At the MACE-MPA-0 (machine-learned potential) level, HfSnO$_{4}$ in Imma shows an enthalpy of formation of -2.49 eV per atom.
As measured, BN (hexagonal layered, P63/mmc) has a smallest direct gap of 6.36 eV (film, 300 K, photocurrent excitation spectroscopy). At the LDA (VWN) level, w-BN in P63mc shows a computed lowest direct bandgap of 8.178 eV.
According to DFT-PBE, Hf2TiVN4 in P2/m (-1.6% biaxial strain in the (001) plane) has a DOS near E$_{F}$ (about ±0.4 eV) of 0.368 states/eV per atom, a largest on-site spin moment of 1.114 Bohr magnetons, an energy relative to the unstrained structure of 8.492 meV per atom and an avg. in-plane stress (+ = tension) of -8.215 GPa.
According to PBE+U, BaSr$_{2}$Mn$_{6}$O$_{12}$ in P3 has a mean atomic volume of 12.2 Å³ per atom.
At the DFT-PBEsol level, TiNbMo2 in Imm2 (+0.8% uniaxial strain along [100]) shows a DOS near E$_{F}$ (about ±0.2 eV) of 0.851 states/eV per atom, a mean Fermi velocity ⟨v$_{F}$⟩ of 4.319 10⁵ m/s, an energy relative to the unstrained structure of 0.625 meV per atom and a uniaxial tensile stress (negative in compression) of 1.860 GPa.
According to AM05, cubic CsPbBr$_{3}$ in Pm$\bar{3}$m has an effective mass of electrons of 0.21 m0.
According to PBE+U, CsZnVF$_{6}$ in Imma has a magnetic moment of 0.22 Bohr magnetons per atom.
According to PBE+U, BiFeTa$_{2}$O$_{8}$ in Cm has a magnetic moment of 0.42 Bohr magnetons per atom.
At the DFT (LDA) level, maldonite (Au$_{2}$Bi) shows a DOS near E$_{F}$ (about ±0.2 eV) of 0.227 states/eV per atom.
At the PET-MAD-S 1.6 (machine-learned potential) level, ordered Ta$_{0.4}$Nb$_{0.6}$N in R$\bar{3}$m (at 10 GPa) shows a mean atomic volume of 10.4 Å³ per atom.
At the DFT-PBEsol level, a 2D form of TaAsCl (+0.8% uniaxial strain along a shortest lattice vector) (remark: doubtful: the cells may differ in a second way, such as a distortion that only some of them made, so their differences needn't come from the stated change) shows a DOS near E$_{F}$ (about ±0.2 eV) of 0.444 states/eV per atom, an energy relative to the unstrained structure of -2.325 meV per atom and a uniaxial stress as force per unit width (positive for tension) of -1.655 N/m.
According to DFT-PBEsol, hexagonal Gd$_{2}$O$_{3}$ (-3% uniaxial strain along [11-20], other dimensions held) has a magnetic moment of 2.80 Bohr magnetons per atom.
When unstrained NaOH (P21/m) is measured, the volume is 10.98 Å³/atom (diffraction). At the DFT-PBE level, α-NaOH (-4.5% uniaxial strain along [010]) shows a mean atomic volume of 10.8 Å³ per atom.
According to HSE06@PBE, GaNbO$_{4}$ in P2$_{1}$/c (on the lattice of AlNbO4) has a computed VBM–CBM gap of 3.79 eV.
Experiment gives unstrained TaRu (P4/mmm) a volume of 15.79 Å³/atom (diffraction). At the DFT (LDA) level, TaRu in P4/mmm (-2% biaxial strain in the (001) plane) shows a mean atomic volume of 15.0 Å³ per atom.
Experimentally, Sc3InN (Pm-3m) has a volume of 17.60 Å³/atom (diffraction). According to DFT (r2SCAN), antiperovskite Sc3InN in Pm-3m has a mean atomic volume of 17.8 Å³ per atom.
At the DFT (r2SCAN) level, CsAuAgCl3 in Ama2 shows an enthalpy of formation of -1.03 eV per atom.
According to DFT-PBE, SmLa in R$\bar{3}$m (+0.75% uniaxial strain along [1-100]) has a mean atomic volume of 37.3 Å³ per atom.
In the lab, AlP (F-43m) shows a smallest direct gap of 3.62 eV. At the GW (G0W0@PBE) level, zinc-blende AlP in F$\bar{4}$3m shows a computed lowest direct bandgap of 4.131 eV.
At the DFT-PBEsol level, trigonal Te (+1% biaxial strain in the (0001) plane) shows an energy relative to the unstrained structure of 0.519 meV per atom and an avg. in-plane stress (+ = tension) of 0.401 GPa.
At the PET-MAD-S 1.6+D3(BJ) (machine-learned potential) level, a 2D form of GaSe (+1.6% uniaxial strain along a shortest lattice vector, other dimensions held) (remark: without LO-TO splitting) shows a highest phonon wavenumber at q = 0 (without LO–TO splitting) of 299 cm^-1.
According to DFT-PBEsol, AlBP$_{2}$ in R3m has a lowest zone-center optical phonon frequency (negative if imaginary) of 128.4 cm^-1.
According to DFT-PBE, Sn2Pt2S7Se in Cm has an effective mass of electrons of 0.45 m0.
At the optB88-vdW level, HfW2Ge3Si3 in I4mm (on the lattice of VW2Ge3Si3) shows a DOS near E$_{F}$ (about ±0.2 eV) of 0.212 states/eV per atom.
At the PBEsol+D3 level, Tl$_{2}$Al$_{2}$SSe$_{3}$ in P3m1 shows an effective mass of electrons of 0.09 m0.
In the lab, MoS2 (P63/mmc) shows an electron mass of 0.85 m_e (approximate, electron-doped surface layer, density of order 1e13 cm-2, ARPES). According to DFT (LDA), MoS2 in R3m (on the lattice of MoSe2) has an effective mass of electrons of 0.57 m0.
At the DFT-PBEsol level, cubic perovskite LaAlO$_{3}$ (+4.5% biaxial strain in the (111) plane) shows an effective mass of electrons of 0.61 m0.
At the MACE-MPA-0 (machine-learned potential) level, monoclinic ordered In0.5Al0.5GaO3 in Cm, #8 shows a mean atomic volume of 11.7 Å³ per atom.
According to SevenNet-l3i5 (machine-learned potential), Mg$_{3}$Al$_{2}$S$_{6}$ in R3 has a bulk modulus of 38 GPa.
At the DFT-PBEsol level, Sc$_{2}$InN$_{3}$ in Immm (+2.25% shear strain between [100] and [010]) shows an energy relative to the unstrained structure of 2.752 meV per atom and a shear stress of 3.352 GPa.
At the DFT-PBE level, Ba$_{2}$PtAuAs$_{2}$ in P$\bar{6}$m2 (-0.75% biaxial strain in the (11-20) plane) shows a strain perpendicular to the (11$\bar{2}$0) plane of 0.562 %.
At the DFT-PBEsol level, In2GaPSb2 in I-4m2 (+2% uniaxial strain along [001]) shows a mean atomic volume of 29.6 Å³ per atom.